Sr2FeBiO6 (space group Fm-3m, No. 225) by LDA (remark: not the ground state; doubtful) → density of states within about 0.2 eV of the Fermi level 0.198 states/eV per atom, spin polarisation near the Fermi level -83.63 %
Al2CoCu (space group P4/mmm), on the lattice of Ti2CoCu by WC → density of states within about 0.2 eV of the Fermi level 0.395 states/eV per atom, mean Fermi velocity 5.484 10⁵ m/s, spin polarisation near the Fermi level -0.60 %, largest spin moment on one atom 0.497 μB
Zr3O (space group R-3c, No. 167), +0.5% axial strain in the [0001] direction by AM05 (remark: doubtful) → density of states within about 0.2 eV of the Fermi level 0.438 states/eV per atom
CoCu2 (space group P-3m1, No. 164), lattice fixed to that of PtCu2 by GGA-PBE → density of states within about 0.2 eV of the Fermi level 0.901 states/eV per atom, mean Fermi velocity 3.580 10⁵ m/s, spin polarisation near the Fermi level -62.69 %, largest spin moment on one atom 1.781 μB
OsCoSb4 (space group P2/m), +1% biaxial strain in the (001) plane by GGA-PBE (remark: doubtful) → density of states within about 0.2 eV of the Fermi level 0.188 states/eV per atom
Mn2AlP (space group P21) by GGA-PBEsol → density of states within about 0.2 eV of the Fermi level 0.614 states/eV per atom, spin polarisation near the Fermi level -27.88 %, largest spin moment on one atom 1.278 μB
Pt3Au (space group Pm-3m) by revPBE → density of states within about 0.2 eV of the Fermi level 1.019 states/eV per atom, mean Fermi velocity 4.118 10⁵ m/s
Ni2AuIn2 (space group P3m1, No. 156) by GGA-PBEsol → density of states within about 0.2 eV of the Fermi level 0.518 states/eV per atom
Hg2Pb (space group Fd-3m, No. 227) by PBE+rVV10L (remark: doubtful: the k-mesh, or the interpolation on it, may be too coarse) → density of states within about 0.2 eV of the Fermi level 0.569 states/eV per atom
TiCu (space group P-6m2, No. 187), at a pressure of 5 GPa by GGA-PBE → density of states within about 0.2 eV of the Fermi level 0.999 states/eV per atom, mean Fermi velocity 3.078 10⁵ m/s
Cr2Te3 (space group R-3) by WC → density of states within about 0.2 eV of the Fermi level 0.301 states/eV per atom, spin polarisation near the Fermi level 82.17 %, largest spin moment on one atom 3.213 μB [experiment: Cr2Te3 (P-31c): ordered moment 2.1 μB (for Cr, neutron diffraction)]
RuCo3Si4 (space group R3, No. 146), biaxially strained by +3% in the (0001) plane by GGA-PBE → density of states within about 0.2 eV of the Fermi level 0.634 states/eV per atom, spin polarisation near the Fermi level -51.16 %, largest spin moment on one atom 0.278 μB, mean in-plane stress, positive in tension 9.651 GPa
PrTiO3 (space group R-3c, No. 167) by GGA-PBE → density of states within about 0.2 eV of the Fermi level 1.165 states/eV per atom, spin polarisation near the Fermi level 72.84 %, largest spin moment on one atom 2.181 μB [experiment: PrTiO3 (phase not stated): ordered moment 1.35 μB (for Pr, 7 K, neutron diffraction)]
FeNiAsBr (space group P3m1) by LDA → density of states within about 0.2 eV of the Fermi level 1.209 states/eV per atom, mean Fermi velocity 1.811 10⁵ m/s, spin polarisation near the Fermi level -38.08 %, largest spin moment on one atom 2.034 μB
BiSe (space group P63/mmc, No. 194) by LDA → density of states within about 0.2 eV of the Fermi level 0.498 states/eV per atom, mean Fermi velocity 8.517 10⁵ m/s, energy relative to the P-3m1 structure 184.0 meV/atom
ZrTaNb2N4 (space group P-6m2, No. 187), +3% axial strain in the [0001] direction by WC → density of states within about 0.2 eV of the Fermi level 0.230 states/eV per atom
W4Mo (space group R-3m) by rev-vdW-DF2 → density of states within about 0.2 eV of the Fermi level 0.507 states/eV per atom
Sr2Mn2O5 (space group P4/mmm), spins alternating (100) planes by GGA-PBE → density of states within about 0.2 eV of the Fermi level 0.162 states/eV per atom, largest spin moment on one atom 2.909 μB, energy relative to the ferromagnetic start -23.95 meV per Mn atom [experiment: Sr2Mn2O5 (Pbam): ordered moment 3.44 μB (for Mn, at 20 K, by neutron diffraction, on a powder)]
Ta2Cl (space group C2/m, No. 12) by GGA-PBEsol → density of states within about 0.2 eV of the Fermi level 0.624 states/eV per atom, mean Fermi velocity 4.351 10⁵ m/s
RuMo (space group R-3m, No. 166) by GGA-PBE → density of states within about 0.2 eV of the Fermi level 1.053 states/eV per atom
TaMoC2 (space group R-3m, No. 166), at a pressure of 9 GPa by GGA-PBE → density of states within about 0.2 eV of the Fermi level 0.432 states/eV per atom, mean Fermi velocity 5.822 10⁵ m/s
LiZrNbAg (space group Pmm2, No. 25), biaxially strained by +1% in the (100) plane by PBEsol+D3(BJ)-ATM → density of states within about 0.2 eV of the Fermi level 0.880 states/eV per atom, mean in-plane stress, positive in tension 1.838 GPa
Sc2RuFeO6 (space group R3) by GGA-PBE → density of states within about 0.2 eV of the Fermi level 0.587 states/eV per atom, largest spin moment on one atom 3.647 μB
Ag3Al (space group Fm-3m, No. 225) by r²SCAN → density of states within about 0.2 eV of the Fermi level 0.253 states/eV per atom, mean Fermi velocity 14.04 10⁵ m/s, shear modulus (Hill average) 17.15 GPa, Young's modulus (Hill average) 48.90 GPa, elastic constant C11 110.3 GPa, elastic constant C12 109.0 GPa